According to PET-OMat-S+D3(BJ) (machine-learned potential), half-Heusler TaRuSb has a longitudinal sound speed in the polycrystalline material of 4.993 km s⁻¹, a polycrystalline transverse sound velocity of 2.251 km s⁻¹ and an elastic-constant Debye temperature T_D of 282.2 K.
At the HSE06 level, SnSi3Ge4 (Amm2) (+1.2% biaxial strain in the (001) plane) shows a calculated band gap E_g of 0.7 eV.
According to PBE+D3, ZnGeN2 (P2_1/c, #14) (remark: doubtful: it includes the strain energy of another functional's geometry) has an enthalpy of formation of -0.3 eV atom⁻¹.
According to GGA-PBEsol, Ba2RuNbO6 (P4/mmm) has a volume per atom of 13 Å³/atom.
At the GGA-PBE level, Zr3Fe8Al (R3m, #160) shows a volume per atom of 14 Å³/atom.
According to GGA-PBE, HfTiS4 (Cmmm, #65) has a volume per atom of 21 Å³/atom.
According to PET-OMat-S (machine-learned potential), fluorite PrO2 (Fm-3m) (at 12 GPa) has a lowest q = 0 optical phonon frequency ν_opt (minus sign if imaginary) of 284.7 cm⁻¹.
At the vdW-DF-C09 level, CuTaO3 (R-3c, #167) shows an enthalpy of formation of -2.2 eV atom⁻¹.
According to GGA-PBE, KGeAsCl2 (P-6m2, #187) has an enthalpy of formation of -0.7 eV atom⁻¹.
According to GGA-PBEsol, a sheet of AgBiCl4 has an ionization potential of 6.2 eV.
According to HSE06, Cd2STe (P-4m2, #115) has a calculated band gap E_g of 1.4 eV.
According to r²SCAN, Ru4GeSi3 (R3) (-3% biaxial strain in the (0001) plane) has a lattice strain Δd/d_0 of the (0001) planes of 2.088 %.
At the SCAN level, Mg2Cd3O5 (I-4m2, #119) (remark: doubtful: it includes the strain energy of another functional's geometry) shows an enthalpy of formation of -1.9 eV atom⁻¹.
As measured, CdTe (P63mc) has a band gap of 1.47 eV (film, UV-Vis absorption). According to HSE06@PBE, wurtzite CdTe (P6_3mc, #186) has a calculated band gap E_g of 1.3 eV.
According to rev-vdW-DF2, Bi2OS2 (P4/nmm, #129) has a volume per atom of 22 Å³/atom.
According to GGA-PBE, Ir2PtCuAl4 (Pm, #6) (-1% strain applied along the [100] axis) has a unit cell dimension a of 5.325 angstrom, a lattice constant b of 2.896 angstrom, a c-axis lattice parameter of 7.789 angstrom, a crystal density of 10.86 g cm⁻³, an average nearest-neighbor distance of 2.585 angstrom and a distance from copper to the closest atom in its first coordination shell of 2.652 angstrom.
According to HSE06@PBE, Mg3ZnS4 (P3m1, #156) has a calculated minimum direct energy gap of 4.003 eV.
At the PET-OMat-S (machine-learned potential) level, Al2ZrO5 (Cmcm, #63) ((001) biaxial strain, ε = +3%) shows a volume per atom of 12 Å³/atom.
At the LAK level, K2NaScF6 (P4/mmm, #123) ((110) biaxial strain, ε = +1.6%) shows a calculated minimum direct energy gap of 5.664 eV.
At the LDA level, Ni12HgAl3 (P4/mmm, #123) shows a near-Fermi-level density of states (DOS, window half-width ≈ 0.4 eV) of 1.037 states/eV per atom, a spin polarization ratio near the Fermi energy of -20.42 % and a largest on-site spin moment of 0.213 Bohr magnetons.
According to GGA-PBEsol, TaRu2N3 (P-3m1, #164) (9 GPa) (remark: doubtful) has a near-Fermi-level density of states (DOS, window half-width ≈ 0.2 eV) of 0.291 states/eV per atom.
According to LDA, Al2PAs (P3m1, #156) ((0001) biaxial strain, ε = -1%) has a calculated band gap E_g of 1.1 eV.
Experimentally, Si0.5Ge0.5 (diamond-type random alloy, Fd-3m) has a highest zone-centre phonon of 490 cm⁻¹ (film, 300 K, Raman scattering). At the GGA-PBE level, SiGe (Imm2, #44) ((001) biaxial strain, ε = +1%) (remark: without LO-TO splitting) shows an ω_max(Γ) of 456 cm⁻¹.
At the r²SCAN level, HfMo2TiO8 (P2/m, #10) (+1% strain applied along the [001] axis) shows a volume per atom of 11 Å³/atom.
According to HSE06@PBE, Ga2AlP3 (C222) has a calculated band gap E_g of 2.3 eV.
At the GGA-PBEsol level, GeSiO4 (Cmmm, #65) (-1.2% strain applied along the [001] axis) shows a volume per atom of 9 Å³/atom.
Measurements on HfTiO4 (orthorhombic, Pbcn) find an optical gap of 3.42 eV (film, as deposited, indirect allowed transition, XPS Hf:Ti 0.48:0.52, optical absorption). According to GGA-PBE, HfTiO4 (P4/nbm, #125) (P4/nbm symmetry prior to optimization) has a calculated band gap E_g of 3.0 eV.
At the r²SCAN level, TaNbSe8 (P422) shows a near-Fermi-level density of states (DOS, window half-width ≈ 0.2 eV) of 0.241 states/eV per atom.
As measured, unstrained Y2O3 (cubic, Ia-3) has a band gap of 5.6 eV. According to GW (G0W0@PBE), Y2O3 (P-3m1, #164) (in the La2O3 lattice) has a calculated band gap E_g of 4.4 eV.
According to SevenNet-0 (machine-learned potential), MgCuZn (Imma, #74) (+3% strain applied along the [100] axis) has a total energy per atom referenced to zero strain of 2.095 meV atom⁻¹ and a uniaxial stress (tension positive) of 1.429 GPa.
At the PBE+D3(BJ) level, AuSO3 (P2_1/m, #11) shows a calculated minimum direct energy gap of 0.391 eV.
At the GGA-PBEsol level, PdIn3 (Pm-3m, #221) (in the PdCd3 lattice) shows a bulk elastic modulus of 151 GPa.